normal spinel MgAl2O4 was studied in HSE06+D3, where its highest phonon at Γ with LO-TO splitting equals 879 cm⁻¹.
Measurements on CdGeP2 (I-42d) find an electronic permittivity of 9.85 (chalcopyrite). Within r²SCAN with spin-orbit coupling, chalcopyrite CdGeP2 (I-42d) (on the r2SCAN structure) (remark: by independent particles and with the shift to HSE06's gap) is found to have an electronic permittivity of 10.1.
Pb4FeSb6S14 (#14) (on the r2SCAN+rVV10 structure) was studied in PBEsol+U (remark: on the structure from r²SCAN+rVV10), where its electronic permittivity equals 12.8.
In experiments on GaBO3 (R-3c), a = 4.571, c = 14.192 Å (single crystal, 293 K, single-crystal X-ray diffraction). Within HSEsol, calcite-type GaBO3 is found to have a lattice constant a of 4.541 Å and a lattice constant c of 14.065 Å.
Within vdW-DF3-opt2, Mg7Si4O14(OH)2 (C2) (remark: in the model cell's axes, which needn't be the real crystal's) is found to have an elastic constant C11 of 254 GPa, an elastic constant C12 of 65.2 GPa, an elastic constant C13 of 86.1 GPa, an elastic constant C33 of 276 GPa, an elastic constant C44 of 87.7 GPa and an elastic constant C66 of 83.0 GPa.
Experiment gives LiCl (Fm-3m) an optical gap of 8.6 eV (lowest absorption peak). Within HSE06 with spin-orbit coupling, rock-salt LiCl (Fm-3m) (on the r2SCAN structure) is found to have a computed band gap of 7.7 eV.
Experimentally, CaFeSi2O6 (C2/c) has a bulk modulus of 119 GPa (hedenbergite, powder, isothermal, pressure derivative assumed 4, static compression). CaFeSi2O6 hedenbergite was studied in r²SCAN+D3, where its bulk modulus equals 123 GPa.
Within HSE06, NiWO4 (P2/c) (on the r2SCAN structure) (remark: on the structure from r²SCAN, of the electrons alone, at long wavelengths) is found to have a refractive index of 2.23 and a birefringence of 0.126.
Measurements on Th7Rh3 (P63mc) find a formation enthalpy of -757.3 kJ/mol (hexagonal, 298 K). Within HSE06, corrected for spin-orbit coupling, Th7Rh3 (#186) is found to have a formation energy of -0.7 eV/atom.
When Cs2MgGe3Se8 (P212121) is measured, the volume is 30.95 Å³/atom (293 K, diffraction). Within r²SCAN+D4, Cs2MgGe3Se8 (#19) is found to have a volume of 32 Å³/atom.
Experimentally, PdTe2 (P-3m1) has a formation enthalpy of -75.75 kJ/mol, or -0.2617 eV/atom (298.15 K, solution calorimetry). CdI2-type PdTe2 was studied in r²SCAN0, where its formation energy equals -0.4 eV/atom.
As measured, LaPt2 (Fd-3m) has a volume of 19.43 Å³/atom (diffraction). Within SCAN, C15 LaPt2 (#227) is found to have a volume of 19 Å³/atom.
Measurements on CdSiO3 (P21/c) find a = 6.946, b = 7.256, c = 15.07 Å (on the paper's own axes). Within revPBE+D3, CdSiO3 (#14) is found to have a lattice constant a of 6.998 Å, a lattice constant b of 7.332 Å, a lattice constant c of 15.153 Å and a cell angle β of 94.68 degrees.
Experiment gives MoSi2 (I4/mmm) a bulk modulus of 193.5 GPa (tetragonal, sample density 6.041 g/cm3, about 97% dense). Within LAK, C11b MoSi2 is found to have a bulk modulus of 215 GPa.
Within HSEsol, fluorite-type HgF2 is found to have a computed band gap of 2.8 eV.
LiGdF4 (I41/a) (on the r2SCAN structure) was studied in r²SCAN with independent particles and HSE06's gap, where its electronic permittivity equals 2.16.
Within r²SCANh, V2AlC MAX phase (P63/mmc) is found to have a volume of 12 Å³/atom.
Measurements on GdN (Fm-3m) find a formation enthalpy of -331 kJ/mol, or -1.72 eV/atom (rock salt). Within r²SCAN, GdN (#225) is found to have a formation energy of -1.7 eV/atom.
Within r²SCAN+D3, MgTe2O5 (#60) (remark: of the electrons alone, at long wavelengths) is found to have a refractive index of 2.05 and a birefringence of 0.143.
monoclinic Fe4Al13 was studied in vdW-DF-cx, where its magnetic moment equals 0.0 μB/atom.
AuGa2 (Fm-3m) was studied in r²SCAN0, where its formation energy equals -0.2 eV/atom.
Measurements on Cu2ZnSnSe4 (I-4) find a formation enthalpy of -392 kJ/mol (calorimetry of direct synthesis from the elements). stannite Cu2ZnSnSe4 was studied in r²SCAN, corrected for spin-orbit coupling, where its formation energy equals -0.5 eV/atom.
skutterudite IrAs3 was studied in HSE06, where its formation energy equals -0.6 eV/atom.
In experiments on Cs2HgSn3S8 (P212121), the band gap is 2.72 eV (orthorhombic). Within HSE06+D3, Cs2HgSn3S8 (P212121) is found to have a computed band gap of 2.6 eV.
Experimentally, WO3 (P21/c) has a = 7.297, b = 7.528, c = 7.68 Å (monoclinic, powder, P21/n setting, XRD Rietveld refinement, on the paper's own axes). monoclinic WO3 (#14) was studied in MS2, where its lattice constant a equals 7.387 Å, its lattice constant b equals 7.567 Å, its lattice constant c equals 10.690 Å and its cell angle β equals 133.44 degrees.
In experiments on Nb3Pb (Pm-3n), the volume is 18.96 Å³/atom (diffraction). A15 Nb3Pb was studied in HSE06+D3, where its volume equals 18 Å³/atom.
Within optB88-vdW, KBaB5O9 (#14) is found to have a formation energy of -2.8 eV/atom.
Experiment gives CdSe (wurtzite, P63mc) a bulk modulus of 53 GPa. zinc-blende CdSe (F-43m) was studied in optB88-vdW, where its bulk modulus equals 47 GPa.
Experimentally, CrS (C2/c) has an ordered moment of 3.4 μB (monoclinic, for Cr, neutron diffraction). Within AM05, CrS (#15) is found to have a spin moment of Cr of 1.73 μB.
In experiments on MnO (Fm-3m), a = 4.445 Å (manganosite). rock-salt MnO (#225) was studied in vdW-DF2, where its lattice constant a equals 4.521 Å.
When SrGeO3 (Pm-3m) is measured, the static permittivity is 100 (perovskite, approximate, powdered compact, capacitance at 100 kHz, decompressed high-pressure phase, far-IR reflectivity and capacitance). Within r²SCAN, cubic perovskite SrGeO3 is found to have a static dielectric constant of 20.
Experiment gives RbMnF3 (Pm-3m) a = 4.25 Å. Within r²SCAN+D3, perovskite RbMnF3 (Pm-3m) is found to have a lattice constant a of 4.221 Å.